DFT results

orthorhombic HgLa2PbSi2 [Imm2, no. 44] by rev-vdW-DF2 (remark: doubtful: it includes the strain energy of another functional's geometry) => formation energy per atom -0.4 eV/atom
monoclinic C2N2S2Sr [C2/c, no. 15] by SCAN (remark: doubtful: it includes the strain energy of another functional's geometry) => formation energy per atom -0.6 eV/atom
rutile O2V(100), 9.2 Å thick film by GGA-PBE => density of states within about 0.2 eV of the Fermi energy 0.402 states/eV per atom, spin polarisation in the vicinity of the Fermi level 97.89 %, largest on-site spin moment 1.372 μB
In3Sn [Cm], (010) surface, 8.3 Å film by GGA-PBEsol => E_vac − EF 4.2 eV
Li2FeNiO4 [I-4m2] by LDA => volume per atom 8 Å³/atom
orthorhombic AlIn2P3(010) [Imm2, no. 44], 6.1 Å thick film by GGA-PBEsol => ionization potential 5.3 eV
rhombohedral GaO3Y [R32, no. 155] by r²SCAN => formation energy per atom -2.8 eV/atom
monoclinic ordered Sn0.5Si0.5O2 [C2, no. 5] by GGA-PBE => bulk elastic modulus 18 GPa
1T-HfS2, 2D slab, number of layers: 2 by optB88-vdW => ionization potential 6.6 eV
monoclinic Ge2HfN8Si3 [Cm, no. 8] by LDA => reciprocal of the direction-averaged inverse hole effective mass 0.688 mₑ
hexagonal BN [P-6m2, no. 187], 2D slab, number of layers: 2 by PBE0@PBE (remark: doubtful) => ionization potential 7.1 eV
Cu6As2P3Br3 [R3], neutral As vacancy (site 1 of 2), 28-atom cell, from the pure elements by GGA-PBE => formation enthalpy 0.1 eV
β-GaS, 2D slab, number of layers: 2 by r²SCAN+D3(BJ) => cleavage energy 0.3 J/m^2
trigonal As2Ga3Sb(11-20) [P3m1, no. 156], 8.4 Å thick film by HSEsol => electron affinity 3.8 eV
rock-salt NTi(110), 5.9 Å thick film by PET-MAD-S 1.6 (machine-learned potential) => surface energy per unit area 3.1 J/m^2
HfSeTe, sheet by HSE (remark: doubtful) => electron affinity 4.6 eV
InSbTe3, neutral Te vacancy (next to 3 In and 3 Sb) in a sheet, 20-atom cell, from the pure elements by GGA-PBEsol => formation enthalpy 1.5 eV
hexagonal MoP(11-20), 6.4 Å thick film by GGA-PBE => E_vac − EF 4.6 eV
monoclinic RhRu5(100) [C2/m, no. 12], 6.5 Å thick film by r²SCAN => E_vac − EF 5.2 eV
orthorhombic ordered Ge1.5Si1.5N4 [Imm2, no. 44], B on the Ge site (6-fold site), sublattice concentration 1/6 by mBJ => total spin magnetic moment of the cell 1 μB, largest on-site spin moment 0.250 μB
trigonal S2Se2SnZr [P3m1, no. 156], Nb on the Sn site, sublattice concentration 1/4 by HSE => theoretical energy gap between occupied and unoccupied states 0.000 eV
cubic NaO6Pb2Re [Fm-3m, no. 225] by WC => formation energy per atom -1.4 eV/atom
Pt2Mo-type Ni2V, ε_biaxial = -0.5%, strain plane (100) by GGA-PBEsol => density of states within about 0.4 eV of the Fermi energy 0.859 states/eV per atom
wurtzite MgSe by r²SCAN => formation energy per atom -1.5 eV/atom; vs observed: MgSe (rocksalt, Fm-3m): formation enthalpy -272.3 kJ/mol, or -1.411 eV/atom (298 K)
cubic Cr(110) [Im-3m, no. 229], 10.1 Å thick film by MEAM (force field) => surface energy per unit area 2.3 J/m^2; vs observed: Cr (Im-3m): mean surface energy 2.3 J/m² (solid-vapor, at the melting point)
trigonal ordered Si0.5Ge0.5(11-20) [P3m1, no. 156], film thickness: 7.9 Å, termination: H by LDA (remark: doubtful: it includes the strain energy of another functional's geometry) => excess energy per unit surface area vs. the bulk and free H2 molecules 0.174 J/m^2
Bi2LaLi3, (10-10)-oriented film, around 12 angstroms thick, outermost lithium swapped out for copper by RPBE => E_vac − EF 4.0 eV
3C-Ag(111), 4.7 Å thick film by GGA-PBE => theoretical band gap Eg 0.0 eV; vs observed: bulk Ag (Fm-3m): band gap 0 eV (a metal, no gap)
monoclinic Cd3Pb9S2Se4Te6 [C2/m, no. 12] by GGA-PBEsol => formation energy per atom -0.4 eV/atom
orthorhombic ordered W0.75Mo0.25Se2 [Pmm2, no. 25], neutral Se vacancy (site 1 of 4), 24-atom simulation cell by PBE+D3(BJ) => mean radial displacement of the defect's first coordination shell (positive outward) -0.079 Å, largest displacement magnitude among host-lattice atoms 0.098 Å
Co2PtNi9 [P-3m1] by GGA-PBE => net spin moment 0.8 μB/atom
tetragonal CoMoRu2 [P4/mmm, no. 123] by GGA-PBE => density of states within about 0.4 eV of the Fermi energy 0.911 states/eV per atom